compound & symmetry & measured & theory & calculated band gap [eV] \\
\hline
RbSnF$_3$ & P6$_3$mc, no. 186 & - & hybrid DFT (HSE06) & 5.44 \\
Nb$_3$Mo & Cmmm, no. 65 & - & DFT (r2SCAN) & 0.00 \\
Tl$_3$SbSe$_3$ & P2$_1$3, no. 198 & - & hybrid DFT (HSE06) & 1.51 \\
Ra2LaReO6 & Fm-3m & - & PBE0 & 1.55 \\
KSb(AsO4)2 & P-3 & - & hybrid DFT (HSE06) & 4.40 \\
CrO3 & Pnma & CrO3 (Ama2): optical gap = 2.0 eV (crystalline) & hybrid DFT (HSE06) & 3.39 \\
KLiAl$_2$S$_4$ & P2$_1$, no. 4 & - & r2SCAN+rVV10 & 4.20 \\
Ca3B2O4F4 & C2 & - & hybrid DFT (HSE06) & 7.38 \\
RaWO$_4$ & I4$_1$/a, no. 88 & - & DD-r2SCANH with spin-orbit coupling & 8.00 \\
Th3B2C3 & P2/m & - & DFT (r2SCAN) & 0.00 \\
tetragonal barium titanate & P4mm, no. 99 & band gap = 3.3 eV (tetragonal) & r2SCANh & 3.08 \\
SrInI$_3$ & Cmcm, no. 63 & - & hybrid DFT (HSE06) & 3.48 \\
full-Heusler Fe$_2$TiSi & - & Fe2TiSi (full Heusler L2_1, Fm-3m): band gap = 0.4 eV (film, 300 K, optical absorption) & hybrid DFT (HSE06) & 1.93 \\
YCoNi$_2$ & R$\bar{3}$m, no. 166 & - & DFT (r2SCAN) & 0.00 \\
SiPH$_6$Br & Cm, no. 8 & - & hybrid DFT (HSE06) & 5.86 \\
ordered CrAs$_{0.5}$P$_{1.5}$ & Pm, no. 6 & - & r2SCAN+rVV10 & 0.20 \\